Simulation summary

Formula; Space group; Case; Method; Remark; Volume [Å³ per atom]; expt.
ZnPd2V; Fmmm; -; r²SCAN; -; 14.3; -
GeP2; Pa-3; -; PBEsol; -; 17.4; -
In3AlPAs3; Pmm2; at 4 GPa; HSE06; -; 24.9; -
In6Pd; P4/mmm; -; r²SCAN; -; 24.5; -
Al2Te5; Cmc21; +1% (001) biaxial strain; PET-OMAD-S+D3(BJ) (machine-learned potential); -; 29.1; -
SiF4; I-43m; -; HSE06+D3; doubtful: two programs disagree under rVV10; 16.0; volume = 15.83 Å³/atom (diffraction)
CaLaZnNbO6; P1; -; PBEsol; -; 12.3; -
CuLiAuPSe4; I-4; uniaxial strain ε = +0.5% along [001]; HSE06; -; 22.4; -